Computed values

## D03 Fe3Ga (Fm-3m), at 4 GPa
LDA results
lowest optical phonon at the zone centre (negative if imaginary): 218.9 cm⁻¹

## FeAl (Imma, #74), at 6 GPa
PBEsol results
computed band gap: 0.00 eV
experiment: FeAl (Pm-3m) at ambient pressure: band gap 0 eV (metallic, no gap)

## NaTlZnS2 (C2/m, #12)
PBEsol results
computed band gap: 1.23 eV

## Cd2Hg2ZnS5 (R3m, #160)
PET-OMAD-S (machine-learned potential) results
elastic constant C44: 15.07 GPa
Poisson's ratio (Hill average): 0.370
longitudinal speed of sound in a polycrystal: 3.773 km/s
transverse speed of sound in a polycrystal: 1.712 km/s
elastic Debye temperature: 199.8 K

## K5ClI4 (Immm, #71)
r²SCAN results
density: 2.928 g/cm³
mean distance to the nearest neighbour: 3.409 Å
lattice constant a: 4.875 Å
lattice constant b: 6.979 Å
lattice constant c: 24.62 Å
mean distance from the K site to its 6 nearest neighbours: 3.477 Å

## SnSi4C5 (I-4, #82)
LDA results
computed band gap: 1.61 eV

## NaLaVO4 (P4/nmm)
PBEsol+SOC results
remark: not the ground state
net magnetic moment: 0.11 μB/atom

## L12 Al3Y
HSE06 results
lowest optical phonon at the zone centre (negative if imaginary): 179.1 cm⁻¹

## TaW2Si6 (C222, #21)
MACE-MPA-0 (machine-learned potential) results
bulk modulus: 302 GPa

## Ga2BAlN3P (Pm)
PBEsol results
mean electron effective mass: 0.24 m_e

## Ba3GeO (Imma, #74)
MACE-MPA-0 (machine-learned potential) results
volume: 31.8 Å³/atom

## In2B2N2SbAs (Cm, #8)
r²SCAN results
remark: without LO-TO splitting
highest zone-center phonon frequency: 868 cm-1